formula, symmetry, system, functional, calculated electronic band gap [eV], expt.
ZrTeSe, -, sheet, DFT-PBE, 0.00, -
Al4GeO8, C2/m, -, PBE0@PBE, 6.56, -
AlGa3P2As2, Cm, -, DFT-PBEsol, 1.22, -
CaMg2Bi2, P-3m1, "(0001) surface, 7.6 Å film", DFT-PBE, 0.57, -
FeB4, Pnnm, -, DFT-PBEsol, 0.00, "band gap 0 eV (a metal, no gap)"
PbSnBr₄, "C2/m, #12", "sheet, 2-layer", PBE0@PBE, 3.71, -
GeSiN2O, P21, "(100) surface, 9.7 Å film", PBE0@PBE, 5.00, -
GaAlO₃, "R32, #155", -, GW (G0W0@PBE), 5.90, "GaAlO3 (alloy, R-3c): band gap 6.45 eV (film, XPS energy-loss onset)"
RuIr, "P4/mmm, #123", "(110) face, film thickness 7.6 Å", DFT-PBE, 0.00, -
Ag, -, "(0001) film, about 12 Å thick", BLYP, 0.00, -
B2 YRh, "Pm3̄m, #221", "(110) face, film thickness 19.1 Å", DFT-PBE, 0.00, -
alpha-KHF₂, "I4/mcm, #140", "(100) face, film thickness 11.2 Å", PBE0@PBE, 9.76, -